First-principles data

- Ga6Te5S, 2D slab: HSE06@PBE calculated band gap 2.22 eV
- orthorhombic ordered W0.5Mo0.5S2 (Pmma): PBE0@PBE calculated band gap 1.94 eV [expt.: W0.5Mo0.5S2 (alloy, P63/mmc): band gap = 1.4 eV (photoluminescence at ambient conditions)]
- ScTaC2 (R-3m): r2SCAN+SOC calculated band gap 0.00 eV
- silicon (Si): GLLB-SC calculated band gap 1.05 eV [expt.: band gap = 1.14 eV (diamond, 298 K)]
- NaYF4 (R-3m), (11-20) surface, 7.9 Å film: PBEsol calculated band gap 6.15 eV
- monoclinic ordered Sc0.6Al0.4N (C2/m), (100) facet, 13.9 Å film: vdW-DF-C09 calculated band gap 0.91 eV
- hexagonal LaPd2Zn (P6_3/mmc), (10-10) facet, 7.6 Å film: r²SCAN calculated band gap 0.00 eV
- Rb3AuGe4 (Pmmn): HSE06@PBE calculated band gap 1.27 eV
- orthorhombic GeSi4C (Imm2), (010) facet, 7.3 Å film: PBE calculated band gap 0.00 eV
- chalcopyrite zinc tin arsenide (I-42d), (110) facet, 4.1 Å film: PW91 calculated band gap 0.95 eV [expt.: bulk ZnSnAs2 (chalcopyrite, I-42d): band gap = 0.73 eV (at Γ)]
- monoclinic HfPt2SSe5 (Cm), 2D slab, 2 layers: HSE06@PBE (remark: doubtful: the cells may differ in a second way, such as a distortion that only some of them made, so their differences needn't come from the stated change) calculated band gap 1.06 eV
- trigonal ordered Sn0.25Si0.75 (P3m1): HSEsol calculated band gap 0.45 eV